First-principles data

Compound & Symmetry & System & measured & Theory & E_vac − E_CBM [eV] \\
\hline
monoclinic BiS2 & C2/m, monoclinic & (0 0 1) facet, slab thickness = 13.2 Å & - & DFT (PBE) & 3.87 \\
tetragonal gamma-LiAlO2 & - & (0 0 1) facet, slab thickness = 7.8 Å & - & PW91 & 2.56 \\
α-Ga2O3 & R-3c, rhombohedral & (0001) facet, slab thickness = 9.0 Å & Ga2O3 (C2/m): electron affinity 4 eV & DFT (PBEsol) & 4.06 \\
Bi2Sb4Se3Te6 & - & two-dimensional (2D) nanosheet & - & AM05 & 4.35 \\
CrBr3 & R-3 & sheet, 1 layer & - & DFT-LDA & 4.98 \\
trigonal In2AlAsSb2 & P3m1, trigonal & (11-20) facet, slab thickness = 9.0 Å & - & DFT (PBE) & 3.88 \\
2H-WS2 & P63/mmc & sheet, 3 layers & WS2 (R3m): electron affinity 3.62 eV (film, 1 layer, inverse photoemission with UPS) & rev-vdW-DF2 & 4.22 \\
CuPt-type InAlP2 & - & (11-20) facet, slab thickness = 8.0 Å & - & HSE06@PBE & 3.84 \\
CdHgBr4 & - & two-dimensional (2D) nanosheet & - & DFT (PBEsol) & 4.89 \\
monoclinic SnGeO4 & P21/c, monoclinic & (0 1 0) facet, slab thickness = 9.4 Å & - & PBE+D3(BJ) & 6.47 \\
monoclinic MgV2O6 & C2/m, monoclinic & (0 1 0) facet, slab thickness = 6.9 Å & - & BLYP & 4.69 \\
Sb2Se2Te & R-3m & sheet, 1 layer & - & r2SCAN+D4 & 4.59 \\